DFT results

According to r²SCAN, SrOs2Si2 [I4/mmm] (no spin) has an incompressibility of 99 GPa.
According to HSE06, CsICl [I4/mmm] has a computed minimum direct band gap of 3.15 eV.
According to r2SCAN+rVV10, KBeH$_{3}$ [Pnma] has a computed bandgap of 4.7 eV.
According to PBEsol, CsHfTaO$_{5}$ [C2/m] has a magnetization M of 0.0 μ_B/atom.
According to HSE06, TlGeBr3 [R3m] has a computed bandgap of 1.3 eV.
According to r²SCAN, LiScTl [P6$_{3}$/mmc] has a magnetization M of 0.0 μ_B/atom.
At the PBE level, LaSmAsTe [P2$_{1}$/m] shows an E$_{form}$ of -1.6 eV per atom.
When Gd(OH)3 (P63/m) is measured, the saturation moment per atom is 0.9986 μB (powder, in a saturating field, 2 K, SQUID magnetisation). At the r2SCAN+rVV10 level, gadolinium hydroxide (Gd(OH)$_{3}$) [R3c] shows a largest atomic magnetic moment of 6.86 Bohr magnetons, a net magnetization of 0.00 T and an energy advantage of parallel spin alignment over the best alternative arrangement of -1 meV per magnetic atom.
At the r2SCAN+rVV10 level, Ba3MnO4 [Pmn21] shows a density of 5.23 g/cm3 and a cohesive energy E$_{c}$ of 5.21 eV per atom.
In the lab, NH4S2 (phase not stated) shows a formation enthalpy of -34.5 kcal/mol. At the r2SCAN+rVV10 level, (NH4)2S4 [I-42d] shows an E$_{form}$ of -0.3 eV per atom.
According to PBE, Cs2NaBi [Cmcm] has a computed bandgap of 0.2 eV.
According to r²SCAN, Nb$_{2}$MnCo$_{2}$Ga [R$\bar{3}$m] has a largest atomic magnetic moment of 2.85 Bohr magnetons, a net magnetization of 0.50 T, an absolute DOS spin polarization at E$_{F}$ of 9 % and an energy advantage of parallel spin alignment over the best alternative arrangement of -49 meV per magnetic atom.
At the PBE level, LuReO$_{2}$N$_{2}$ [Cmcm] shows a magnetization M of 0.0 μ_B/atom.
At the r2SCAN+U level, Li$_{3}$Cr$_{4}$O$_{8}$ [R$\bar{3}$m] shows an E$_{form}$ of -2.3 eV per atom.
At the r2SCAN+rVV10 level, RbCuMn$_{3}$Te$_{4}$ [Imm2] (remark: the magnetic order is undecided) shows a largest atomic magnetic moment of 4.26 Bohr magnetons, a net magnetization of 0.00 T, an absolute DOS spin polarization at E$_{F}$ of 0.0 % and an energy advantage of parallel spin alignment over the best alternative arrangement of -194 meV per magnetic atom.
According to HSE06, Tl3BiI6 [C2/m] has a computed bandgap of 1.0 eV.
At the r²SCAN level, NaTiH4 [P4/nbm] shows a cell volume per atom of 9 A^3/atom.
As measured, AgBiP2S6 (P-1) has a band gap of 1.7 eV (powder, 295 K, diffuse reflectance). According to HSE06, AgBiP2S6 [P-1] has a computed minimum direct band gap of 2.13 eV.
At the r²SCAN level, LiMg$_{2}$OsH$_{5}$ [I4mm] shows a magnetization M of 0.0 μ_B/atom.
At the PBE level, LiAlSiO$_{4}$ [Pc] shows a computed bandgap of 5.1 eV.
According to r²SCAN, NaCr$_{2}$O$_{4}$ [Cmcm] has a computed minimum direct band gap of 0.38 eV.
According to r²SCAN, Li2ReIrB2 [Fdd2] has a cell volume per atom of 12 A^3/atom.
According to r²SCAN, Cs$_{4}$Ag$_{2}$F$_{13}$ [Cmmm] has an E$_{form}$ of -1.9 eV per atom.
According to r2SCAN+U, Sr$_{7}$Mn$_{3}$F$_{20}$ [R$\bar{3}$m] has an E$_{form}$ of -3.8 eV per atom.
As measured, BiB3O6 (C2) has a band gap of 4.55 eV (single crystal). According to an optimally tuned hybrid with spin-orbit coupling, BiB3O6 [C2] has a computed bandgap of 5.8 eV.
At the PBE level, ErPtAs [P63mc] (remark: 4f moments left out) shows a magnetization M of 0.0 μ_B/atom.
According to r²SCAN, La$_{2}$AlMoO$_{6}$ [P2$_{1}$/c] has a cell volume per atom of 12 A^3/atom.
According to r2SCAN+rVV10, SrCu3O4 [P4/mmm] (remark: the magnetic order is undecided) has a largest atomic magnetic moment of 0.63 Bohr magnetons, a net magnetization of 0.00 T and an energy advantage of parallel spin alignment over the best alternative arrangement of -41 meV per magnetic atom.
At the r²SCAN level, Li2Mn3O(BO3)2 [Cc] shows a largest atomic magnetic moment of 4.03 Bohr magnetons, a net magnetization of 0.40 T and an energy advantage of parallel spin alignment over the best alternative arrangement of -100 meV per magnetic atom.
At the r²SCAN level, CuFeF$_{6}$ [R$\bar{3}$] shows a magnetization M of 0.9 μ_B/atom.
According to r²SCAN, Ta$_{4}$CoSi [P4/mcc] has a shear modulus μ of 135.4 GPa and a Young's modulus of 339 GPa.
According to PBE, Mn$_{2}$TaO$_{6}$ [P4$_{2}$/mnm] has a largest atomic magnetic moment of 2.48 Bohr magnetons, a net magnetization of 0.00 T, an absolute DOS spin polarization at E$_{F}$ of 0.0 % and an energy advantage of parallel spin alignment over the best alternative arrangement of -93 meV per magnetic atom.